Relaxed structures from a DFT study of Au on Sb's site in Sb2Se3 (Pnma)

They can include metastable forms and reference structures, such as a clean host or a free molecule. Learned potentials proposed many of the starting structures, and made any amorphous part.

A periodic cell (AuSb23Se36), relaxed in r2SCAN+rVV10:
60
Lattice="0 0 -11.609 0 -11.9659 0 -12.0115 0 0" pbc="T T T"
Sb -4.241 -8.954 -11.15
Sb -4.275 -4.974 -11.168
Sb -4.246 -0.99 -11.15
Se -10.395 -8.651 -11.009
Se -10.444 -1.351 -11.015
Se -10.566 -5.006 -10.878
Au -11.01 -10.984 -10.356
Se -6.632 -8.975 -10.114
Se -6.652 -4.993 -10.08
Se -6.634 -1.001 -10.112
Sb -11.822 -6.976 -9.608
Sb -11.857 -3.045 -9.63
Se -3.442 -10.967 -9.354
Se -3.478 -6.984 -9.336
Se -3.476 -2.978 -9.339
Se -9.56 -10.963 -8.298
Se -9.62 -3.032 -8.058
Se -9.614 -6.957 -8.01
Sb -5.629 -10.941 -7.808
Sb -5.642 -6.947 -7.746
Sb -5.633 -2.968 -7.741
Se -0.745 -9.026 -7.265
Se -0.744 -0.936 -7.261
Se -0.726 -4.974 -7.151
Sb -10.348 -9.006 -6.363
Se -4.475 -8.956 -6.394
Se -4.459 -4.958 -6.389
Sb -10.326 -0.979 -6.428
Se -4.474 -0.95 -6.392
Sb -10.298 -4.99 -6.203
Sb -1.731 -7.018 -5.344
Sb -1.734 -2.909 -5.339
Se -7.591 -11.014 -5.191
Sb -1.759 -10.949 -5.22
Se -7.565 -7.022 -5.176
Se -7.565 -3.032 -5.18
Se -11.328 -7.034 -4.336
Se -11.351 -2.923 -4.312
Se -11.384 -10.961 -4.19
Sb -6.383 -9.025 -3.858
Sb -6.388 -1.025 -3.851
Sb -6.411 -5.02 -3.785
Se -2.484 -4.977 -3.532
Se -2.477 -9.003 -3.384
Se -2.47 -0.93 -3.361
Se -8.54 -8.981 -2.24
Se -8.586 -4.994 -2.223
Se -8.541 -1.015 -2.228
Sb -0.194 -8.878 -2.006
Sb -0.168 -1.063 -2.034
Sb -0.388 -4.976 -1.931
Se -5.355 -10.974 -1.511
Se -5.343 -6.974 -1.491
Se -5.354 -3.009 -1.492
Se -1.55 -6.952 -0.579
Se -1.532 -2.986 -0.595
Sb -7.719 -10.98 -0.459
Se -0.97 -10.961 -0.376
Sb -7.732 -6.999 -0.434
Sb -7.735 -3.005 -0.42

A periodic cell (AuSb23Se36, charge +2), relaxed in r2SCAN+rVV10 with forces of up to 0.17 eV/Å left:
60
Lattice="0 0 -11.609 0 -11.9659 0 -12.0115 0 0" pbc="T T T"
Sb -4.314 -8.996 -11.259
Sb -4.298 -0.906 -11.262
Sb -4.186 -4.952 -11.101
Se -10.463 -5.057 -10.994
Se -10.596 -9.281 -10.682
Se -10.671 -0.755 -10.745
Se -6.66 -4.961 -10.291
Se -6.667 -8.92 -10.142
Se -6.654 -1.004 -10.15
Sb -11.684 -2.948 -9.554
Se -3.396 -10.936 -9.502
Sb -11.672 -7.089 -9.546
Se -3.455 -6.92 -9.413
Se -3.443 -2.998 -9.419
Au -11.557 -10.998 -9.133
Se -9.482 -3.043 -8.059
Se -9.484 -6.995 -8.031
Sb -5.523 -10.921 -7.87
Sb -5.607 -6.947 -7.802
Sb -5.599 -2.918 -7.801
Se -0.467 -0.818 -7.582
Se -8.899 -10.984 -7.518
Se -0.463 -9.216 -7.531
Se -0.66 -5 -7.296
Se -4.387 -8.903 -6.512
Se -4.358 -0.976 -6.527
Se -4.478 -4.923 -6.427
Sb -10.283 -5.028 -6.25
Sb -10.242 -1.148 -6.168
Sb -10.234 -8.92 -6.13
Se -7.505 -10.992 -5.487
Sb -1.785 -10.973 -5.286
Sb -1.809 -6.875 -5.329
Sb -1.819 -3.071 -5.264
Se -7.549 -6.98 -5.221
Se -7.546 -2.985 -5.233
Se -11.408 -7.013 -4.38
Se -11.404 -2.989 -4.354
Se -11.396 -11.005 -4.304
Sb -6.37 -4.987 -3.867
Sb -6.534 -8.87 -3.68
Sb -6.535 -1.081 -3.721
Se -2.532 -8.954 -3.572
Se -2.47 -4.991 -3.535
Se -2.531 -1.028 -3.52
Se -8.586 -4.96 -2.312
Se -8.716 -9.01 -2.236
Se -8.704 -0.923 -2.248
Sb -0.391 -9.031 -1.969
Sb -0.351 -0.957 -1.945
Se -5.491 -7.057 -1.727
Sb -0.132 -5.003 -1.738
Se -5.49 -2.875 -1.715
Se -5.447 -10.94 -1.462
Se -1.636 -10.971 -0.706
Se -1.522 -6.964 -0.643
Se -1.498 -3.021 -0.632
Sb -7.822 -6.919 -0.488
Sb -7.82 -2.989 -0.492
Sb -7.831 -10.954 -0.333

A periodic cell (AuSb23Se36, charge +4), relaxed in r2SCAN+rVV10 with forces of up to 0.14 eV/Å left:
60
Lattice="0 0 -11.609 0 -11.9659 0 -12.0115 0 0" pbc="T T T"
Sb -4.277 -8.986 -11.26
Sb -4.259 -0.932 -11.28
Sb -4.16 -4.938 -11.15
Se -11.252 -9.676 -10.862
Se -10.555 -5.06 -10.872
Se -10.608 -0.856 -10.556
Se -6.628 -4.954 -10.322
Se -6.606 -1.002 -10.188
Se -6.611 -8.913 -10.136
Sb -11.811 -2.984 -9.598
Se -3.336 -10.945 -9.538
Sb -0.002 -6.965 -9.495
Se -3.425 -2.983 -9.453
Se -3.449 -6.906 -9.439
Au -11.733 -11.192 -8.981
Se -9.62 -7.119 -8.198
Se -9.538 -3.085 -8.079
Sb -5.466 -10.919 -7.87
Sb -5.603 -6.943 -7.774
Sb -5.562 -2.907 -7.787
Se -8.935 -11.049 -7.54
Se -0.553 -9.298 -7.481
Se -0.742 -5.031 -7.321
Se -0.525 -0.938 -7.346
Se -4.355 -8.894 -6.509
Se -4.311 -0.976 -6.498
Sb -10.265 -5.098 -6.429
Se -4.457 -4.918 -6.412
Sb -10.248 -8.965 -6.2
Sb -10.191 -1.226 -6.135
Se -7.492 -10.979 -5.555
Sb -1.765 -10.995 -5.313
Se -7.578 -6.964 -5.283
Sb -1.925 -6.809 -5.305
Se -7.545 -2.975 -5.266
Sb -1.831 -3.016 -5.062
Se -11.46 -6.978 -4.478
Se -11.375 -10.982 -4.257
Se -11.359 -3.032 -4.273
Sb -6.404 -4.985 -3.883
Sb -6.513 -1.065 -3.775
Sb -6.569 -8.852 -3.717
Se -2.533 -8.986 -3.531
Se -2.475 -4.981 -3.428
Se -2.417 -0.922 -3.333
Sb -0.206 -8.735 -2.389
Se -8.613 -4.965 -2.306
Se -8.668 -0.905 -2.264
Se -8.727 -9 -2.248
Sb -0.058 -1.002 -2.054
Se -5.497 -7.055 -1.764
Se -5.479 -2.871 -1.755
Sb -0.058 -4.959 -1.647
Se -5.444 -10.925 -1.513
Se -1.462 -6.922 -0.667
Se -1.379 -2.943 -0.609
Se -1.013 -10.631 -0.536
Sb -7.79 -6.907 -0.495
Sb -7.783 -2.993 -0.503
Sb -7.788 -10.958 -0.371

A periodic cell (AuSb23Se36, charge -2), relaxed in r2SCAN+rVV10:
60
Lattice="0 0 -11.609 0 -11.9659 0 -12.0115 0 0" pbc="T T T"
Se -10.422 -1.441 -11.256
Sb -4.24 -8.962 -11.17
Se -10.373 -8.623 -11.207
Sb -4.265 -4.963 -11.151
Sb -4.243 -0.957 -11.176
Se -10.565 -5.031 -10.869
Au -10.331 -11.025 -10.622
Se -6.649 -8.961 -10.111
Se -6.634 -4.976 -10.06
Se -6.649 -0.998 -10.122
Sb -11.707 -7.048 -9.594
Sb -11.721 -3.01 -9.599
Se -3.504 -10.953 -9.339
Se -3.469 -6.967 -9.321
Se -3.465 -2.969 -9.329
Se -9.582 -10.974 -8
Se -9.561 -7.01 -7.973
Se -9.564 -2.986 -8.008
Sb -5.709 -10.927 -7.809
Sb -5.651 -6.926 -7.791
Sb -5.641 -2.962 -7.786
Se -0.692 -9.011 -7.205
Se -0.688 -4.986 -7.21
Se -0.694 -0.965 -7.199
Se -4.495 -8.946 -6.436
Se -4.484 -4.94 -6.402
Se -4.493 -0.933 -6.428
Sb -10.284 -0.944 -6.267
Sb -10.289 -9.069 -6.239
Sb -10.339 -5.015 -6.149
Sb -1.765 -7.039 -5.362
Sb -1.767 -10.961 -5.32
Sb -1.768 -2.914 -5.337
Se -7.533 -3.006 -5.156
Se -7.497 -10.999 -5.128
Se -7.536 -7.029 -5.149
Se -11.409 -10.979 -4.236
Se -11.428 -6.971 -4.238
Se -11.437 -3.01 -4.205
Sb -6.297 -8.995 -3.808
Sb -6.404 -5.015 -3.77
Sb -6.289 -1.036 -3.826
Se -2.571 -8.974 -3.504
Se -2.578 -4.982 -3.525
Se -2.565 -0.977 -3.496
Se -8.485 -8.974 -2.246
Se -8.601 -4.984 -2.247
Se -8.481 -1 -2.248
Sb -0.436 -4.969 -2.025
Sb -0.411 -8.967 -1.897
Sb -0.383 -0.964 -1.909
Se -5.252 -10.956 -1.5
Se -5.324 -6.952 -1.494
Se -5.322 -3.008 -1.499
Se -1.598 -6.975 -0.561
Se -1.589 -2.969 -0.587
Sb -7.712 -10.981 -0.447
Se -1.454 -10.952 -0.444
Sb -7.747 -7.008 -0.442
Sb -7.746 -2.975 -0.447

A periodic cell (AuSb23Se36, charge -1, atomic moments summing to 0.7 μB), relaxed in r2SCAN+rVV10 with forces of up to 0.14 eV/Å left:
60
Lattice="0 0 -11.609 0 -11.9659 0 -12.0115 0 0" pbc="T T T"
Sb -4.226 -8.954 -11.156
Sb -4.278 -4.973 -11.18
Sb -4.237 -0.988 -11.152
Se -10.35 -8.622 -11.105
Se -10.404 -1.379 -11.115
Se -10.548 -5.013 -10.9
Au -10.954 -10.977 -10.372
Se -6.625 -8.969 -10.118
Se -6.643 -4.988 -10.074
Se -6.634 -1.002 -10.119
Sb -11.755 -6.999 -9.651
Sb -11.78 -3.023 -9.666
Se -3.461 -10.964 -9.346
Se -3.469 -6.978 -9.338
Se -3.465 -2.975 -9.34
Se -9.572 -10.972 -8.203
Se -9.585 -6.973 -8.009
Se -9.593 -3.008 -8.048
Sb -5.651 -10.936 -7.804
Sb -5.637 -6.937 -7.765
Sb -5.632 -2.969 -7.765
Se -0.722 -9.019 -7.243
Se -0.716 -4.975 -7.17
Se -0.724 -0.952 -7.23
Se -4.469 -8.952 -6.415
Se -4.457 -4.95 -6.402
Sb -10.301 -0.957 -6.384
Se -4.472 -0.948 -6.411
Sb -10.315 -9.035 -6.344
Sb -10.313 -4.997 -6.197
Sb -1.735 -7.027 -5.351
Sb -1.744 -10.952 -5.259
Sb -1.737 -2.91 -5.336
Se -7.55 -11.009 -5.177
Se -7.544 -7.026 -5.167
Se -7.545 -3.023 -5.172
Se -11.358 -7.006 -4.301
Se -11.38 -2.968 -4.262
Se -11.375 -10.964 -4.219
Sb -6.342 -1.034 -3.85
Sb -6.342 -9.014 -3.847
Sb -6.4 -5.019 -3.769
Se -2.523 -4.984 -3.531
Se -2.508 -8.999 -3.422
Se -2.505 -0.937 -3.409
Se -8.511 -8.98 -2.251
Se -8.588 -4.993 -2.238
Se -8.513 -1.004 -2.245
Sb -0.262 -8.907 -1.964
Sb -0.398 -4.978 -1.991
Sb -0.239 -1.038 -1.99
Se -5.336 -10.969 -1.497
Se -5.323 -6.964 -1.498
Se -5.339 -3.009 -1.504
Se -1.56 -6.961 -0.579
Se -1.546 -2.983 -0.606
Sb -7.719 -10.975 -0.45
Se -1.091 -10.957 -0.365
Sb -7.738 -7.006 -0.438
Sb -7.746 -2.981 -0.436

A periodic cell (AuSb23Se36, charge +1, atomic moments summing to 0.7 μB), relaxed in r2SCAN+rVV10 with forces of up to 0.10 eV/Å left:
60
Lattice="0 0 -11.609 0 -11.9659 0 -12.0115 0 0" pbc="T T T"
Sb -4.174 -8.947 -11.162
Sb -4.266 -4.961 -11.157
Sb -4.245 -0.985 -11.156
Se -10.4 -1.384 -11.1
Se -10.553 -5.058 -10.828
Se -10.301 -8.745 -10.705
Au -11.428 -11.062 -10.545
Se -6.543 -8.969 -10.121
Se -6.632 -4.979 -10.053
Se -6.623 -0.999 -10.099
Sb -11.781 -3.006 -9.664
Se -3.432 -10.958 -9.354
Sb -11.898 -6.942 -9.449
Se -3.442 -6.968 -9.318
Se -3.447 -2.98 -9.329
Se -9.602 -10.289 -8.946
Se -9.592 -6.898 -7.965
Se -9.608 -3.005 -7.99
Sb -5.609 -10.924 -7.816
Sb -5.618 -6.939 -7.759
Sb -5.62 -2.973 -7.791
Se -0.768 -9.044 -7.315
Se -0.689 -4.978 -7.156
Se -0.728 -0.918 -7.214
Se -4.483 -8.954 -6.375
Se -4.469 -4.949 -6.372
Se -4.484 -0.947 -6.406
Sb -10.406 -8.924 -6.33
Sb -10.25 -4.997 -6.212
Sb -10.433 -1.168 -6.116
Sb -1.753 -7.013 -5.403
Sb -1.814 -11.016 -5.304
Sb -1.834 -2.976 -5.321
Se -7.632 -11.007 -5.212
Se -7.566 -7.005 -5.182
Se -7.56 -3.015 -5.178
Se -11.329 -7.129 -4.37
Se -11.362 -2.924 -4.329
Se -11.456 -10.97 -4.174
Sb -6.432 -9.023 -3.878
Sb -6.387 -1.003 -3.874
Sb -6.4 -5.005 -3.78
Se -2.551 -8.957 -3.456
Se -2.35 -5.014 -3.526
Se -2.548 -1.016 -3.453
Se -8.553 -8.975 -2.207
Sb -0.318 -9.046 -2.151
Se -8.569 -4.993 -2.215
Se -8.516 -0.987 -2.229
Sb -0.29 -1.081 -2.01
Sb -0.272 -5.035 -1.765
Se -5.31 -10.961 -1.49
Se -5.31 -6.959 -1.52
Se -5.327 -3.005 -1.504
Se -1.558 -3.05 -0.596
Se -1.356 -11.041 -0.536
Sb -7.676 -6.988 -0.451
Se -1.454 -7.007 -0.526
Sb -7.673 -10.973 -0.423
Sb -7.724 -2.972 -0.448

A periodic cell (AuSb23Se36, charge +3, atomic moments summing to 0.7 μB), relaxed in r2SCAN+rVV10 with forces of up to 0.19 eV/Å left:
60
Lattice="0 0 -11.609 0 -11.9659 0 -12.0115 0 0" pbc="T T T"
Sb -4.32 -8.983 -11.251
Sb -4.303 -0.903 -11.247
Sb -4.19 -4.939 -11.099
Se -10.477 -5.051 -10.977
Se -10.627 -9.283 -10.661
Se -10.733 -0.754 -10.729
Se -6.665 -4.957 -10.291
Se -6.669 -8.908 -10.131
Se -6.656 -0.991 -10.133
Se -3.37 -10.926 -9.508
Sb -11.69 -7.082 -9.538
Sb -11.72 -2.957 -9.537
Se -3.452 -6.912 -9.416
Se -3.439 -2.989 -9.418
Au -11.583 -10.997 -9.103
Se -9.504 -3.041 -8.055
Se -9.493 -6.988 -8.028
Sb -5.498 -10.916 -7.857
Sb -5.592 -6.948 -7.784
Sb -5.596 -2.91 -7.79
Se -8.931 -10.999 -7.518
Se -0.468 -9.205 -7.506
Se -0.483 -0.821 -7.547
Se -0.685 -5.008 -7.268
Se -4.366 -8.899 -6.496
Se -4.343 -0.971 -6.519
Se -4.47 -4.913 -6.416
Sb -10.289 -5.028 -6.255
Sb -10.243 -1.151 -6.151
Sb -10.221 -8.92 -6.127
Se -7.493 -10.989 -5.516
Sb -1.757 -10.979 -5.296
Sb -1.782 -6.884 -5.283
Se -7.545 -6.971 -5.219
Sb -1.824 -3.101 -5.242
Se -7.54 -2.98 -5.239
Se -11.376 -11.006 -4.288
Se -11.38 -7.01 -4.341
Se -11.405 -3.001 -4.33
Sb -6.362 -4.978 -3.866
Sb -6.525 -8.863 -3.681
Sb -6.529 -1.071 -3.729
Se -2.508 -8.988 -3.54
Se -2.477 -5.008 -3.502
Se -2.525 -1.014 -3.521
Se -8.59 -4.952 -2.313
Se -8.702 -0.915 -2.255
Se -8.715 -9.011 -2.242
Sb -0.337 -9.018 -1.977
Sb -0.317 -0.998 -2.01
Se -5.495 -7.057 -1.73
Sb -0.123 -5.01 -1.726
Se -5.488 -2.867 -1.718
Se -5.457 -10.937 -1.463
Se -1.594 -10.996 -0.74
Se -1.49 -3.015 -0.651
Se -1.518 -6.982 -0.647
Sb -7.821 -6.913 -0.49
Sb -7.816 -2.984 -0.5
Sb -7.833 -10.948 -0.339

A periodic cell (AuSb23Se36), relaxed in r2SCAN+rVV10:
60
Lattice="0 0 -11.609 0 -11.9659 0 -12.0115 0 0" pbc="T T T"
Sb -4.279 -9.055 -11.462
Sb -4.276 -0.9 -11.439
Sb -4.295 -4.962 -11.082
Se -10.448 -8.992 -10.938
Se -10.522 -5.027 -10.945
Se -10.473 -1.076 -10.929
Se -6.753 -9.191 -10.452
Se -6.738 -0.753 -10.434
Se -6.704 -5.007 -10.077
Sb -11.635 -11.002 -9.61
Sb -11.696 -7.027 -9.607
Sb -11.728 -3.023 -9.605
Se -3.506 -10.951 -9.498
Se -3.56 -7.034 -9.397
Se -3.622 -2.919 -9.374
Se -9.466 -10.981 -8.027
Se -9.518 -7.003 -8.037
Se -9.542 -3.003 -8.045
Sb -5.578 -10.942 -7.796
Sb -5.645 -6.995 -7.797
Sb -5.715 -2.963 -7.732
Se -0.641 -8.983 -7.254
Se -0.628 -4.995 -7.274
Se -0.646 -0.987 -7.269
Se -4.429 -8.958 -6.419
Se -4.584 -4.968 -6.431
Se -4.45 -0.967 -6.432
Sb -10.255 -8.991 -6.231
Sb -10.256 -5.005 -6.233
Sb -10.263 -1.019 -6.242
Sb -1.719 -10.949 -5.325
Sb -1.73 -6.968 -5.342
Sb -1.724 -2.972 -5.348
Se -7.492 -10.987 -5.152
Se -7.615 -7.079 -5.058
Se -7.619 -2.909 -5.082
Se -11.358 -10.97 -4.265
Se -11.364 -6.968 -4.298
Se -11.355 -3.01 -4.308
Sb -6.51 -5.004 -3.777
Sb -6.321 -9.053 -3.722
Sb -6.326 -0.95 -3.738
Se -2.451 -8.938 -3.532
Se -2.54 -4.97 -3.546
Se -2.449 -1.016 -3.537
Se -8.654 -4.954 -2.233
Se -8.464 -9.22 -2.08
Se -8.467 -0.77 -2.064
Sb -0.284 -8.917 -1.964
Sb -0.391 -4.956 -1.96
Sb -0.288 -0.991 -1.955
Se -4.823 -10.956 -1.82
Se -5.43 -6.941 -1.531
Se -5.416 -3.021 -1.506
Se -1.389 -10.933 -0.57
Se -1.557 -6.954 -0.61
Se -1.564 -2.941 -0.606
Au -7.59 -10.971 -0.462
Sb -7.8 -7.016 -0.427
Sb -7.788 -2.952 -0.414

A periodic cell (AuSb23Se36, charge +2), relaxed in r2SCAN+rVV10 with forces of up to 0.12 eV/Å left:
60
Lattice="0 0 -11.609 0 -11.9659 0 -12.0115 0 0" pbc="T T T"
Sb -4.21 -8.938 -11.319
Sb -4.183 -0.881 -11.322
Sb -4.313 -4.913 -11.143
Se -10.486 -5.053 -10.96
Se -10.44 -9.028 -10.928
Se -10.44 -1.075 -10.914
Se -6.72 -9.146 -10.444
Se -6.687 -0.709 -10.444
Se -6.696 -4.968 -10.095
Sb -11.701 -3.04 -9.654
Sb -11.688 -11.023 -9.635
Sb -11.686 -7.045 -9.646
Se -3.485 -10.903 -9.438
Se -3.559 -7.007 -9.387
Se -3.606 -2.897 -9.376
Se -9.524 -11.013 -8.025
Se -9.543 -7.013 -8.023
Se -9.558 -3.054 -8.024
Sb -5.626 -10.912 -7.76
Sb -5.698 -6.955 -7.805
Sb -5.741 -2.936 -7.759
Se -0.689 -8.997 -7.26
Se -0.706 -1.056 -7.284
Se -0.721 -5.023 -7.244
Se -4.582 -4.934 -6.481
Se -4.457 -0.944 -6.457
Se -4.459 -8.908 -6.424
Sb -10.319 -1.046 -6.256
Sb -10.305 -9.028 -6.234
Sb -10.324 -5.048 -6.234
Sb -1.728 -11.012 -5.349
Sb -1.731 -7.016 -5.298
Sb -1.727 -3.036 -5.287
Se -7.496 -10.966 -5.185
Se -7.615 -7.025 -5.091
Se -7.61 -2.884 -5.111
Se -11.37 -11.014 -4.278
Se -11.369 -7.023 -4.256
Se -11.359 -3.034 -4.252
Sb -6.296 -8.983 -3.822
Sb -6.478 -4.96 -3.786
Sb -6.295 -0.94 -3.817
Se -2.503 -9.032 -3.495
Se -2.544 -5.021 -3.501
Se -2.488 -1.023 -3.498
Se -8.624 -4.923 -2.251
Se -8.418 -9.19 -2.114
Se -8.412 -0.735 -2.098
Sb -0.314 -8.997 -1.961
Sb -0.308 -1.036 -1.95
Sb -0.35 -5.009 -1.949
Se -4.941 -10.908 -1.747
Se -5.386 -6.911 -1.544
Se -5.366 -2.986 -1.517
Se -1.439 -10.992 -0.554
Se -1.536 -7.008 -0.595
Se -1.548 -3.002 -0.596
Au -7.461 -10.931 -0.521
Sb -7.766 -6.994 -0.466
Sb -7.75 -2.915 -0.45

A periodic cell (AuSb23Se36, charge -2), relaxed in r2SCAN+rVV10 with forces of up to 0.12 eV/Å left:
60
Lattice="0 0 -11.609 0 -11.9659 0 -12.0115 0 0" pbc="T T T"
Sb -4.267 -8.993 -11.241
Sb -4.269 -0.925 -11.234
Se -10.471 -9.017 -10.951
Se -10.499 -5.036 -10.956
Sb -4.191 -4.952 -11.011
Se -10.486 -1.063 -10.942
Se -6.573 -8.982 -10.07
Se -6.577 -0.942 -10.079
Se -6.595 -4.966 -10.046
Sb -11.709 -11.015 -9.645
Sb -11.714 -7.042 -9.647
Sb -11.735 -3.029 -9.648
Se -3.388 -10.956 -9.367
Se -3.352 -6.891 -9.285
Se -3.373 -3.009 -9.274
Se -9.538 -10.988 -8.062
Se -9.545 -6.996 -8.055
Se -9.562 -3.017 -8.061
Sb -5.579 -10.945 -7.874
Sb -5.609 -2.935 -7.85
Sb -5.571 -6.986 -7.843
Se -0.68 -8.983 -7.283
Se -0.667 -4.998 -7.264
Se -0.681 -0.995 -7.292
Se -4.474 -8.962 -6.395
Se -4.51 -0.953 -6.388
Sb -10.294 -9.008 -6.26
Se -4.507 -4.945 -6.334
Sb -10.301 -1.019 -6.264
Sb -10.282 -5.009 -6.239
Sb -1.78 -6.96 -5.364
Sb -1.785 -2.997 -5.378
Sb -1.79 -10.951 -5.343
Se -7.659 -10.983 -5.23
Se -7.587 -6.974 -5.235
Se -7.594 -3.058 -5.243
Se -11.394 -10.978 -4.314
Se -11.391 -6.995 -4.31
Se -11.398 -2.993 -4.323
Sb -6.399 -5.007 -3.869
Sb -6.576 -8.985 -3.78
Sb -6.597 -1.03 -3.778
Se -2.492 -8.957 -3.536
Se -2.493 -4.977 -3.538
Se -2.498 -1.004 -3.547
Se -8.709 -8.886 -2.197
Se -8.538 -4.991 -2.181
Se -8.771 -1.126 -2.241
Sb -0.289 -8.932 -2.002
Sb -0.304 -4.958 -1.992
Sb -0.307 -0.99 -2.005
Au -7.392 -11.054 -1.54
Se -4.921 -10.929 -1.468
Se -5.37 -7.013 -1.506
Se -5.377 -2.928 -1.518
Se -1.439 -10.941 -0.621
Se -1.513 -6.942 -0.649
Se -1.529 -2.972 -0.648
Sb -7.722 -7.053 -0.409
Sb -7.733 -2.952 -0.437

A periodic cell (AuSb23Se36, charge -1, atomic moments summing to 0.7 μB), relaxed in r2SCAN+rVV10:
60
Lattice="0 0 -11.609 0 -11.9659 0 -12.0115 0 0" pbc="T T T"
Sb -4.314 -9.045 -11.427
Sb -4.309 -0.909 -11.415
Sb -4.274 -4.968 -11.059
Se -10.444 -8.991 -10.934
Se -10.524 -5.03 -10.942
Se -10.466 -1.078 -10.924
Se -6.73 -9.134 -10.364
Se -6.721 -0.809 -10.365
Se -6.667 -4.992 -10.05
Sb -11.635 -11.004 -9.617
Sb -11.706 -7.03 -9.605
Sb -11.728 -3.026 -9.602
Se -3.493 -10.957 -9.497
Se -3.505 -7.014 -9.381
Se -3.547 -2.929 -9.374
Se -9.471 -10.984 -8.027
Se -9.523 -7.001 -8.038
Se -9.541 -3.008 -8.043
Sb -5.571 -10.941 -7.824
Sb -5.627 -6.986 -7.809
Sb -5.673 -2.941 -7.776
Se -0.637 -8.986 -7.255
Se -0.631 -4.997 -7.273
Se -0.641 -0.988 -7.266
Se -4.428 -8.962 -6.427
Se -4.559 -4.947 -6.432
Se -4.445 -0.955 -6.428
Sb -10.247 -8.994 -6.227
Sb -10.256 -5.01 -6.226
Sb -10.255 -1.026 -6.233
Sb -1.737 -2.973 -5.352
Sb -1.73 -10.952 -5.325
Sb -1.738 -6.976 -5.349
Se -7.531 -10.984 -5.141
Se -7.587 -7.057 -5.135
Se -7.608 -2.934 -5.133
Se -11.358 -10.972 -4.271
Se -11.362 -6.979 -4.303
Se -11.36 -3.004 -4.311
Sb -6.506 -5.002 -3.809
Sb -6.386 -9.038 -3.702
Sb -6.403 -0.965 -3.709
Se -2.453 -8.943 -3.53
Se -2.526 -4.974 -3.546
Se -2.448 -1.013 -3.534
Se -8.646 -4.972 -2.248
Se -8.519 -9.123 -2.099
Se -8.529 -0.851 -2.083
Sb -0.272 -8.922 -1.972
Sb -0.368 -4.961 -1.963
Sb -0.271 -0.994 -1.967
Se -4.896 -10.95 -1.786
Se -5.426 -6.944 -1.53
Se -5.416 -3.019 -1.515
Se -1.389 -10.938 -0.589
Se -1.542 -6.954 -0.621
Se -1.547 -2.949 -0.62
Au -7.625 -10.964 -0.461
Sb -7.795 -7.027 -0.432
Sb -7.786 -2.942 -0.426

A periodic cell (AuSb23Se36, charge +1, atomic moments summing to 0.7 μB), relaxed in r2SCAN+rVV10:
60
Lattice="0 0 -11.609 0 -11.9659 0 -12.0115 0 0" pbc="T T T"
Sb -4.218 -8.971 -11.364
Sb -4.21 -0.922 -11.352
Sb -4.312 -4.946 -11.127
Se -10.499 -5.047 -10.961
Se -10.449 -9.023 -10.939
Se -10.46 -1.076 -10.925
Se -6.723 -9.165 -10.457
Se -6.707 -0.731 -10.452
Se -6.711 -4.987 -10.103
Sb -11.656 -11.021 -9.598
Sb -11.675 -7.044 -9.624
Sb -11.697 -3.039 -9.624
Se -3.496 -10.93 -9.465
Se -3.566 -7.003 -9.385
Se -3.616 -2.92 -9.373
Se -9.495 -10.996 -8.015
Se -9.528 -7.006 -8.023
Se -9.543 -3.042 -8.023
Sb -5.61 -10.922 -7.788
Sb -5.687 -6.964 -7.801
Sb -5.736 -2.938 -7.745
Se -0.659 -8.991 -7.255
Se -0.668 -1.024 -7.276
Se -0.678 -5.011 -7.244
Se -4.584 -4.94 -6.465
Se -4.456 -0.95 -6.451
Se -4.45 -8.925 -6.437
Sb -10.279 -9.016 -6.222
Sb -10.294 -5.034 -6.221
Sb -10.289 -1.043 -6.237
Sb -1.722 -10.98 -5.348
Sb -1.739 -6.989 -5.318
Sb -1.74 -3.006 -5.312
Se -7.492 -10.974 -5.183
Se -7.617 -7.043 -5.076
Se -7.612 -2.899 -5.1
Se -11.367 -10.993 -4.278
Se -11.379 -6.996 -4.267
Se -11.37 -3.018 -4.28
Sb -6.303 -9.005 -3.805
Sb -6.478 -4.981 -3.77
Sb -6.303 -0.96 -3.809
Se -2.495 -8.994 -3.511
Se -2.542 -4.992 -3.523
Se -2.48 -1.003 -3.509
Se -8.636 -4.936 -2.251
Se -8.423 -9.209 -2.113
Se -8.422 -0.745 -2.095
Sb -0.312 -8.951 -1.955
Sb -0.365 -4.98 -1.95
Sb -0.307 -1.006 -1.941
Se -4.879 -10.93 -1.757
Se -5.404 -6.926 -1.54
Se -5.39 -2.998 -1.519
Se -1.438 -10.956 -0.557
Se -1.547 -6.972 -0.599
Se -1.547 -2.968 -0.59
Au -7.521 -10.948 -0.497
Sb -7.783 -6.999 -0.455
Sb -7.769 -2.934 -0.44
